| compound | symmetry | system | theory | remark | result | lab value |
|---|---|---|---|---|---|---|
| In2AlP2As | P3m1 | - | LDA | - | elastic stiffness c33 137.8 GPa; elastic stiffness c44 31.43 GPa; isotropic Poisson ratio (VRH) 0.285; empirically estimated Vickers hardness 5.401 GPa; aggregate compressional wave velocity VP 5.126 km s⁻¹; S-wave velocity of the polycrystalline material 2.809 km s⁻¹ | - |
| Mg2SO | P4/mmm | biaxially strained by +1% in the (001) plane | BLYP | - | E_strain 1.684 meV/atom; average in-plane stress (σxx + σyy)/2 (tensile > 0) 1.806 GPa | - |
| ZrNbNi2 | Pm | [010] axis strained uniaxially by -1.2% | PBEsol | - | near-Fermi-level density of states (DOS, window half-width ≈ 0.2 eV) 1.101 states/eV per atom; average Fermi velocity 1.932 10⁵ m/s; E_strain 0.886 meV/atom; stress along the uniaxial loading direction (positive for tension) -1.424 GPa | - |
| Li8GeO6 | P63cm | - | PBEsol | - | mean atomic volume 9 Å³ per atom | volume 9.37 Å³/atom (diffraction) |
| VCo2 | P-3m1 | - | PET-OMat-S (machine-learned potential) | - | lowest optical-branch frequency at the BZ center (negative for an imaginary mode) 67.38 cm-1 | - |
| rock salt caesium fluoride | - | biaxially strained by +1.5% in the (001) plane | PBEsol | - | E_strain 1.525 meV/atom; average in-plane stress (σxx + σyy)/2 (tensile > 0) 0.774 GPa | - |
| SrCa2F6 | I4/mmm | +1.5% uniaxial strain along [100] | PBE | - | computed minimum direct band gap 7.322 eV | - |
| ordered PdCo3Ge0.5Si3.5 | Pm | - | PET-OMat-S (machine-learned potential) | without LO-TO splitting | ω_max(Γ) 427 cm-1 | - |